Calculated properties

r2SCAN gives the (11-20) face of TaNbC (P3m1) (d_slab = 4.7 Å) a mean NN distance of 2.098 Å, a separation of the film's two opposite outermost atomic planes of 2.974 Å and a shortest interatomic contact of 2.065 Å.
HSE06 predicts that B3 BeTe has a G_VRH of 43.87 GPa, a polycrystalline Young's modulus (Hill) of 106.1 GPa, an elastic modulus C11 of 104.3 GPa, an elastic modulus C12 of 39.08 GPa, an elastic modulus C44 of 53.49 GPa and a ν (Hill average) of 0.209. Experiment gives BeTe (F-43m) a C11 of 89 GPa (film, Raman frequencies of folded acoustic phonons).
HISS gives Au_{Al} in rock-salt AlN (site fraction 1/16) a theoretical widest DOS gap near the Fermi level EF of 2.697 eV, a theoretical electronic gap between occupied and empty levels of 2.296 eV, a total spin moment ms of the cell of 2 μ_B and a largest local spin magnetic moment μ_spin of 0.884 μ_B. In experiments on undoped AlN (phase not stated), the band gap is 6.2 eV (298 K, second group's measurement, ±0.1 eV, optical absorption).
vdW-DF-cx gives Sc3RhAl3Si2 (P-62m) an average DOS within approximately ±0.2 eV of the Fermi level of 0.347 states/eV per atom.
LDA gives Ag5Al (Cmmm) a ΔEf of -0.08 eV per atom.
MACE-MPA-0 (machine-learned potential) gives S_{Se} (site 5 of 5) in ZrPt3Se5Te3 (P3m1) (site fraction 1/15) (remark: doubtful: it includes the strain energy of another functional's geometry) an energy of substitution of -0.24 eV.
PET-OMat-S (machine-learned potential) gives Sn3Ge3Se4Te2 (Cm) a G_VRH of 15.89 GPa, a polycrystalline Young's modulus (Hill) of 40.53 GPa, a ν (Hill average) of 0.275, an aggregate compressional wave velocity VP of 3.002 km s⁻¹, a S-wave velocity of the polycrystalline material of 1.672 km s⁻¹ and a θD^el of 182.8 K.
SOGGA predicts that the (100) face of Rb3AuI2 (I4/mmm) (d_slab = 10.2 Å) (remark: doubtful: it includes the strain energy of another functional's geometry) has a surface energy per unit area of 0.17 J/m^2.
HISS predicts that the (010) face of Sc3RhCo2Ge3 (Amm2) (d_slab = 22.1 Å) has an average DOS within approximately ±0.2 eV of the Fermi level of 0.269 states/eV per atom.
WC gives BaGa2Ge2 (I4/mmm) (remark: doubtful: it includes the strain energy of another functional's geometry) a ΔEf of -0.39 eV per atom.
PBEsol gives Au substituting for Ge in In4GeS3 (Pmmn) (1 in 4) an average DOS within approximately ±0.4 eV of the Fermi level of 0.196 states/eV per atom.
PBEsol predicts that the (10-10) face of WCo5 (P-62m) (d_slab = 15.1 Å) has a total magnetic moment per atom of 0.71 μB/atom.
PBEsol+DMFT predicts that Nb_{Ti} (next to 8 Al and 4 Ti) in Ti3InAl2 (P4/mmm) (site fraction 1/12) has a largest screened d-shell local moment in the paramagnetic phase of 0.341 μ_B and a maximum instantaneous local moment of a d shell of 1.733 μ_B.
HSE06 predicts that a (110)-oriented film of Cs2NaTiCl6 (approximately 11 Å thick) (remark: doubtful) has a theoretical VBM–CBM gap of 1.99 eV.
r2SCAN gives the (100) surface of MgZn4S4Se (Imm2) (7.7 Å film) an EA of 3.33 eV.
PBEsol predicts that a neutral Ru-on-Mn antisite in MnRuFeAl (R3m) (32-atom cell) has a mean outward NN displacement Δr around the defect of 0.024 Å and a largest displacement magnitude among host-lattice atoms of 0.028 Å.
HSE06 predicts that ordered SnSe0.75S0.25Te (Cm) has an average DOS within approximately ±0.4 eV of the Fermi level of 0.173 states/eV per atom.
r2SCAN predicts that TiV3Mo8 (P-4m2) has a V/N of 16.4 A^3/atom.
vdW-DF3-opt1 gives La2Pt3AuSi4 (P-4m2) an average DOS within approximately ±0.4 eV of the Fermi level of 0.445 states/eV per atom.
HSE06 predicts that Cu_{i}⁰ in In6NPAs4 (Pm) (24-site supercell, all Δμ = 0 relative to the elemental phases) (remark: doubtful: it includes the strain energy of another functional's geometry) has an E_form of 0.92 eV.
LDA gives Ni_{Ge}⁰ (10-fold site) in Ni7Ge4 (P-6m2) (33 atoms/cell) an average DOS within approximately ±0.4 eV of the Fermi level of 0.613 states/eV per atom.
r2SCAN gives the (0001) face of Ni3Sn-type UPt3 (d_slab = 5.0 Å) a total magnetic moment per atom of 0.47 μB/atom.
PBEsol predicts that the (100) face of Nb5Au (Cmmm) (d_slab = 4.6 Å) has a workfunction of 4.38 eV.
HSE12s gives the (001) surface of Ru5PdGa6 (Immm) (6.4 Å film) a theoretical VBM–CBM gap of 0.00 eV.
r2SCAN predicts that Cu_{Ni} (site 2 of 3) in MgHf2Ni9 (C2/m) (site fraction 1/27) (remark: doubtful) has a total spin moment ms of the cell of 3.651 μ_B.
PBEsol gives InAl3As3Sb (P3m1) a V/N of 25.6 A^3/atom.
HSE06 predicts that zinc-blende BP (F-43m) has a theoretical VBM–CBM gap of 1.96 eV. As measured, it has a band gap of 2.1 eV (zincblende, 300 K).
r2SCAN gives KBaCoH6 (F-43m) a theoretical widest DOS gap near the Fermi level EF of 2.332 eV and a theoretical electronic gap between occupied and empty levels of 2.332 eV.
MEAM (force field) predicts that CoCu7 (P21/m) (remark: without LO-TO splitting) has a highest phonon wavenumber at q = 0 (without LO–TO splitting) of 237 cm⁻¹.
HSE06 predicts that TaNbCo (Fmmm) has a theoretical VBM–CBM gap of 0.00 eV.
vdW-DF2 predicts that Zr2TiPt9 (P-3m1) (remark: doubtful: it includes the strain energy of another functional's geometry) has a mixing enthalpy with respect to Pm-3m TiPt3 and Pm-3m ZrPt3 of 3.435 meV atom⁻¹.
LDA gives ordered InP0.25As0.25Sb0.5 (Amm2) (remark: doubtful: it includes the strain energy of another functional's geometry) a ΔEf of -0.11 eV per atom.